DFT results

| Compound | Symmetry | Case | Functional | Remark | Result | experiment |
|---|---|---|---|---|---|---|
| ordered W0.5Mo0.5 | #166 | - | PET-MAD-S 1.6 (machine-learned potential) | - | VRH shear modulus G 34.37 GPa; E_Hill 97.91 GPa; relative energy E_rel vs. the CsCl-type polymorph 474.9 meV per atom; Poisson's ratio (Hill) 0.424; polycrystalline longitudinal sound velocity 4.282 km/s; transverse sound velocity v_t of the polycrystalline aggregate 1.552 km/s | - |
| Sr2PbZrO6 | Fm-3m | at 5 GPa | r²SCAN | - | wavenumber of the lowest-lying optical phonon at the Brillouin zone centre (negative if imaginary) -198.6 cm^-1 | - |
| Pt5NiSn5 | P21/m | - | GGA-PBE | - | max. atomic spin moment m_s 0.000 Bohr magnetons | - |
| Cu2O | Pn-3m | +3% uniaxial strain along [111] | GGA-PBEsol | - | E_strained − E_unstrained 0.227 meV per atom; uniaxial tensile stress (negative in compression) 0.128 GPa | - |
| InF3 | Pm-3m | -2% biaxial strain in the (110) plane | LDA | doubtful; without LO-TO splitting | highest optical phonon frequency at Γ 653 cm^-1 | - |
| rock-salt lanthanum monotelluride | - | - | r²SCAN | - | V/N 34.2 A^3/atom | volume 33.11 Å³/atom (diffraction) |
| lead(II) oxide | - | two-dimensional crystal | r²SCAN | - | wavenumber of the lowest-lying optical phonon at the Brillouin zone centre (negative if imaginary) 85.21 cm^-1 | - |
| zirconium diselenide | #141 | - | LDA | doubtful: it includes the strain energy of another functional's geometry | energy relative to the P21/c phase 89.44 meV per atom | - |
| HfWO5 | I4mm | at 6 GPa | GGA-PBE | - | change in cell volume -4.543 % | - |
| Cu4ClI3 | Cm | at 1 GPa | GFN1-xTB (tight binding) | - | V/N 27.0 A^3/atom | - |
| BaSc2HfO6 | #155 | - | GGA-PBEsol | - | lattice constant a 5.664 Å; c 13.97 Å; density 6.440 g/cm^3; average nearest-neighbor distance 2.051 Å | - |
| NbTiO4 | #31 | - | r²SCAN | - | formation energy per atom -3.09 eV atom⁻¹ | - |
| CsLiAu2Cl6 | I-4m2 | - | GGA-PBE | - | electron band mass 0.16 mₑ | - |
| RbLaS2 | #166 | -1.6% uniaxial strain parallel to [0001] | GGA-PBEsol | - | V/N 29.5 A^3/atom | unstrained RbLaS2 (R-3m): volume 30.54 Å³/atom (293 K, diffraction) |
| antiperovskite Fe3GaN | - | - | GGA-PBE | - | V/N 10.9 A^3/atom | - |
| gallium antimonate | #152 | - | LDA | - | electron band mass 0.40 mₑ | - |
| MgZn2O3 | #44 | at p = 10 GPa | GGA-PBE | - | electron band mass 0.24 mₑ | - |
| FeB-type titanium monosilicide | - | - | GGA-PBE | - | D(E) averaged from about 0.2 eV below to about 0.2 eV above E_F 0.287 states/eV per atom | - |
| Ba2SrSO6 | #225 | - | GW (G0W0@PBE) | - | theoretical E_g^dir 5.712 eV | - |
| ordered Si0.5Ge0.5 | #166 | - | GGA-PBE | - | theoretical band-gap energy 0.38 eV | Si0.5Ge0.5 (alloy, amorphous): optical gap 1.43 eV (film, hydrogenated a-Si,Ge:H, about 50 at.% Ge, magnetron sputtered, Tauc plot) |
| In3PAs2 | #25 | under biaxial strain of +2% in the (001) plane | r²SCAN | - | distance from phosphorus to the furthest atom in its first coordination sphere 2.598 Å; out-of-plane strain ε_⊥ for the (001) orientation -2.225 % | - |
| YPt2Ga2 | #139 | under biaxial strain of -1.5% in the (110) plane | GGA-PBE | doubtful | E_strained − E_unstrained 2.087 meV per atom | - |
| lead bromide | - | two-dimensional crystal, under an in-plane biaxial strain of +4.8% | MS2 | - | VBM depth below vacuum 7.09 eV | - |
| InNa3S2 | Pmmm | - | r²SCAN | - | density 2.471 g/cm^3; average nearest-neighbor distance 2.664 Å; lattice constant a 3.957 Å; b lattice parameter 5.212 Å; c 8.079 Å; ⟨d_NN⟩ (S site, 6-fold coordination) 2.754 Å | - |
| GeSb2Se4 | #119 | at p = 6 GPa | PW91 | doubtful: so small a gap may close between the k-points | theoretical band-gap energy 0.06 eV | - |
| PbTiO3 | Pm-3m | on the lattice of PbHfO3 | GW (G0W0@PBEsol) | - | theoretical E_g^dir 2.788 eV | - |
| bismuth trifluoride | #194 | - | GGA-PBEsol | - | energy relative to the Pnma phase 41.95 meV per atom | - |
| Sn3S2Se4 | #156 | +1.5% uniaxial strain parallel to [1-100] | PBE+D3(BJ) | - | electron band mass 0.30 mₑ | - |
| BaPbSn2S6 | #123 | - | GGA-PBEsol | doubtful | D(E) averaged from about 0.2 eV below to about 0.2 eV above E_F 0.359 states/eV per atom | - |
| TiSi2O6 | C2 | on the lattice of Si2GeO6 | GGA-PBEsol | - | theoretical E_g^dir 4.457 eV | - |
| Ba2LaNbO6 | #12 | under biaxial strain of -0.75% in the (010) plane | r²SCAN | - | electron band mass 0.81 mₑ | - |
| double perovskite Cs2CuBiBr6 | - | - | GGA-PBEsol | - | density 5.191 g/cm^3; average nearest-neighbor distance 2.879 Å; lattice constant a 10.92 Å; ⟨d_NN⟩ (Cu site, 6-fold coordination) 2.601 Å | - |